Compound; Symmetry; Case; Functional; Remark; Result; measured
fcc Co; -; -; DFT (PBE); -; "mean density of states in a window of roughly ±0.4 eV centred on EF 1.132 states/eV per atom; spin polarization near the Fermi level -70.34 %; highest spin magnetic moment among all atomic sites 1.686 Bohr magnetons"; Co (cubic close-packed (fcc), nanocrystalline, Fm-3m): ordered moment 1.8 μB (film, 21.6 nm, for Co, 300 K, SQUID magnetometry)
ordered Cd0.5Zn0.5Te; P3m1; (11-20) surface plane, d_slab = 4.5 Å; HSEsol; -; EA 3.04 eV; -
Fe2GaAs; P21; -; DFT-LDA; -; average volume per atom 11.8 Å³ per atom; -
Si2CGe; R3m; (11-20) surface plane, d_slab = 5.2 Å; DFT (PBE); -; mean density of states in a window of roughly ±0.2 eV centred on EF 0.330 states/eV per atom; -
In2AlP3; P-3m1; -; DFT (PBE); -; mean density of states in a window of roughly ±0.2 eV centred on EF 0.471 states/eV per atom; -
fluorite CaF2; -; (111) surface plane, d_slab = 18.8 Å; HSE06@PBE; -; ionization energy 9.86 eV; CaF2 (Fm-3m): ionisation energy 11.96 eV (printed as work function, counted from valence band top)
Li2AgAuO2; Fmmm; neutral gold vacancy, 36 atoms per supercell, pure elements as reference; DFT (r2SCAN); doubtful: it includes the strain energy of another functional's geometry; formation energy E_f 1.13 eV; -
Sc2Ni2Sn; P4/mbm; neutral antisite tin on the nickel sublattice, 30-atom host supercell; DFT (PBEsol); -; "mean radial shift ⟨Δr⟩ of the defect's first neighbours (negative if inward) 0.161 Å; maximum host-atom displacement 0.203 Å"; -
Hf2TaNbC4; C2/m; yttrium substitutional on hafnium (site 3 of 3), 25% Y doping; DFT (r2SCAN); -; "unit-cell parameter a 21.42 Å; cell length b 3.234 Å; c 5.616 Å; average distance from the dopant site to its 6 nearest neighbors 2.415 Å; relative variation of the volume per atom 2.894 %"; -
GaCl3; C2/m; -; PBE+D3(BJ); -; mean bond length at the Ga site for 6-fold coordination 2.385 Å; -
In4B2As3P3; P1; -; DFT-LDA; doubtful: it includes the strain energy of another functional's geometry; ΔHf -0.05 eV/atom; -
In3Ga3P3Sb2As; Cm; -; PET-OMAD-S (machine-learned potential); -; bulk modulus K 57 GPa; -
MgFeF4; Cmmm; -; PET-OMat-S (machine-learned potential); -; bulk modulus K 92 GPa; -
In3GaAs2Sb2; Cm; (010) surface plane, d_slab = 6.6 Å; DFT (r2SCAN); -; EA 4.43 eV; -
willemite-II Si3N4; -; carbon substitutional on nitrogen, 1 out of 16; revPBE+D3(BJ); -; "net spin magnetization integrated over the cell 1 Bohr magnetons; highest spin magnetic moment among all atomic sites 0.377 Bohr magnetons"; -
ordered Al0.75In0.25N; Pm-3m; -; DFT (PBE); -; unit-cell parameter a 4.284 Å; -
WMoIrCu5; Amm2; -; MS2; doubtful: it includes the strain energy of another functional's geometry; ΔHf 0.24 eV/atom; -
B2CSe; R3m; sheet, 1 layer; DFT (PBE); doubtful: it includes the strain energy of another functional's geometry; ΔHf 0.22 eV/atom; -
TaNbWSe4S2; Cm; two-dimensional structure, 2 layers thick; DFT-LDA; doubtful; ionization energy 5.90 eV; -
MgTiO3; C2/m; (001) surface plane, d_slab = 19.1 Å; DFT (r2SCAN); -; EA 3.47 eV; -
2H-SiC; -; (10-10) surface plane, H-passivated thin film, t = 13.3 Å; DFT (PBEsol); -; surface energy γ relative to the bulk crystal and gas-phase H2 -0.002 J/m2; -
Na4HF3; Pm-3m; -; PET-MAD-S 1.6 (machine-learned potential); -; ΔHf -2.30 eV/atom; -
HfVO4; Cmmm; (010) surface, 9.9 Å film; DFT (r2SCAN); -; net magnetization 0.17 Bohr magnetons per atom; -
LaLuTa2O8; C2; neutral antisite lanthanum on the tantalum sublattice (site 1 of 2), 24-atom host supercell; DFT (PBE); -; "computed largest spacing between adjacent energy levels near the Fermi level 3.203 eV; computed gap between the highest occupied and lowest unoccupied levels 0.543 eV"; -
SnGe2SiO8; C2/m; -; HSE06@PBE; -; "computed largest spacing between adjacent energy levels near the Fermi level 3.718 eV; computed gap between the highest occupied and lowest unoccupied levels 3.718 eV"; -
beta-Ga2O3; C2/m; -; MACE-MPA-0+D3(BJ) (machine-learned potential); -; average volume per atom 10.7 Å³ per atom; volume 10.44 Å³/atom (273 K, diffraction)
PbSnSb2; R3m; (11-20) surface, 8.3 Å film; DFT (PBEsol); doubtful; mean density of states in a window of roughly ±0.2 eV centred on EF 0.365 states/eV per atom; -
Zr; -; (10-10) slab, ca. 11 Å thick, outermost zirconium exchanged for titanium; DFT (PBE); -; work function φ 3.35 eV; -
AlBNSb; P3m1; -; DFT (PBEsol); -; ΔHf -0.22 eV/atom; -
Cs4Au6S5; P31m; neutral gold vacancy, 30-atom host supercell; PBE+D4; -; "net spin magnetization integrated over the cell 1 Bohr magnetons; highest spin magnetic moment among all atomic sites 0.322 Bohr magnetons"; -
HfGeO4; Cmmm; -; DFT (PBE); -; "computed largest spacing between adjacent energy levels near the Fermi level 1.536 eV; computed gap between the highest occupied and lowest unoccupied levels 1.536 eV"; -
1T-SnSSe; -; two-dimensional structure, 2 layers thick; HSEsol; -; computed E_gap 1.45 eV; SnSSe (alloy, P-3m1): band gap 1.59 eV (nanostructure, diffuse reflectance)